* MgHgS2 in R-3m, #166, ε_biax = +1% in the (0001) plane: DFT-PBEsol (remark: without LO-TO splitting) top zone-centre optical mode 380 cm⁻¹
* Sn2Pb2S2TeSe in Pm, #6: DFT (LDA) (remark: without LO-TO splitting) top zone-centre optical mode 252 cm⁻¹
* MnIrCoGe in F-43m: DFT-HSE06 (remark: without LO-TO splitting) top zone-centre optical mode 260 cm⁻¹
* Y2ZrO3 in I4/mmm, #139, same cell size and shape as Y2ZrN3: DFT-r2SCAN (remark: without LO-TO splitting) top zone-centre optical mode 449 cm⁻¹
* In4AlP4Sb in R3m, #160: DFT-r2SCAN (remark: without LO-TO splitting) top zone-centre optical mode 430 cm⁻¹
* TiNbWAl in P4mm, #99, at 7.5 gigapascals: DFT-r2SCAN (remark: without LO-TO splitting) top zone-centre optical mode 334 cm⁻¹
* 2H-ScCuO2 in P63/mmc, -1% uniaxial strain along [1-100]: DFT-r2SCAN (remark: without LO-TO splitting) top zone-centre optical mode 746 cm⁻¹
* Si in Ia-3, +1.5% biaxial strain in the (110) plane: DFT-r2SCAN (remark: doubtful: differences from other cells or methods may come from unequal k-meshes, smearings or other settings; without LO-TO splitting) top zone-centre optical mode 447 cm⁻¹; vs experiment: unstrained Si (Fd-3m): highest zone-centre phonon = 520 cm⁻¹ (Raman scattering)
* MgYCu2 in Fm-3m: HISS (remark: without LO-TO splitting) top zone-centre optical mode 230 cm⁻¹
* RbIrTe2 in P63/mmc: DFT-PBEsol (remark: without LO-TO splitting) top zone-centre optical mode 180 cm⁻¹
* L21 TaCo2Al, (001) biaxial strain, ε∥ = -2.25%, ε⊥ = 0: DFT-r2SCAN (remark: without LO-TO splitting) top zone-centre optical mode 356 cm⁻¹
* Lu3GaInN5 in Imm2, #44: PET-OMat-S+D3(BJ) (machine-learned potential) (remark: without LO-TO splitting) top zone-centre optical mode 623 cm⁻¹
* LaPdSi in P-6m2, #187, uniaxial strain ε = +1.2% along [1-100]: DFT-r2SCAN (remark: without LO-TO splitting) top zone-centre optical mode 296 cm⁻¹
* Na3BiS4 in I-42m, on the lattice of Ag3BiS4: PET-OMAD-S (machine-learned potential) (remark: without LO-TO splitting) top zone-centre optical mode 373 cm⁻¹
* Ba2SH2 in P-3m1, #164, at 6 gigapascals: DFT-r2SCAN (remark: without LO-TO splitting) top zone-centre optical mode 859 cm⁻¹
* infinite-layer LaNiO2, (100) biaxial strain, ε∥ = -3%, ε⊥ = 0: DFT-HSE06 (remark: doubtful; without LO-TO splitting) top zone-centre optical mode 652 cm⁻¹
* YBiO4 in I41/amd: r²SCAN+D3(BJ)-ATM (remark: without LO-TO splitting) top zone-centre optical mode 722 cm⁻¹
* BiSbOS2 in P4/nmm, #129: SevenNet-l3i5+D3(BJ) (machine-learned potential) (remark: without LO-TO splitting) top zone-centre optical mode 502 cm⁻¹
* NbNi6Ge in P-6m2, #187: SevenNet-l3i5 (machine-learned potential) (remark: without LO-TO splitting) top zone-centre optical mode 303 cm⁻¹
* Ag2ZnVTe4 in I-4: DFT-PBEsol (remark: without LO-TO splitting) top zone-centre optical mode 274 cm⁻¹
* LiO (lithium peroxide) in P-62m, #189, uniaxial strain ε = +1% along [1-100]: DFT-PBEsol (remark: without LO-TO splitting) top zone-centre optical mode 896 cm⁻¹; vs experiment: unstrained LiO (P63/mmc): highest zone-centre phonon = 790 cm⁻¹ (powder, Raman)
* Sr3Sc2Cu2O5Se2 in I4/mmm, #139: MACE-MPA-0 (machine-learned potential) (remark: without LO-TO splitting) top zone-centre optical mode 702 cm⁻¹
* CaGa2Sb2O7 in R32: DFT (LDA) (remark: without LO-TO splitting) top zone-centre optical mode 842 cm⁻¹
* Al2Hf2O7 in C2/m, #12: r²SCAN+D3(BJ)-ATM (remark: without LO-TO splitting) top zone-centre optical mode 920 cm⁻¹
* CaMg5As4 in P-3m1, #164, ε_biax = -3% in the (10-10) plane: DFT-r2SCAN (remark: without LO-TO splitting) top zone-centre optical mode 304 cm⁻¹
* TaMoPt4 in Pmmm, #47: PET-MAD-S 1.6 (machine-learned potential) (remark: without LO-TO splitting) top zone-centre optical mode 193 cm⁻¹
* Ge2Sn2S3Se in R3m, #160: DFT-PBEsol (remark: without LO-TO splitting) top zone-centre optical mode 244 cm⁻¹
* PdRhIn2 in Fm-3m, #225: DFT-r2SCAN (remark: without LO-TO splitting) top zone-centre optical mode 157 cm⁻¹
* trigonal barium disilicide in P-3m1, #164, uniaxial strain ε = +2.4% along [0001]: DFT-r2SCAN (remark: without LO-TO splitting) top zone-centre optical mode 403 cm⁻¹; vs experiment: BaSi2 (orthorhombic, Pnma): highest zone-centre phonon = 486 cm⁻¹ (film, Raman microscopy)
* Li2NaTaS4 in P-42m, #111, ε_biax = +3% in the (001) plane: DFT-r2SCAN (remark: without LO-TO splitting) top zone-centre optical mode 441 cm⁻¹
* CdPt5As in P4/mmm, #123: HSE12 (remark: without LO-TO splitting) top zone-centre optical mode 236 cm⁻¹
* Pb4SSe2Te in P4/mmm, #123, ε_biax = -0.5% in the (001) plane: GFN1-xTB (tight binding) (remark: without LO-TO splitting) top zone-centre optical mode 241 cm⁻¹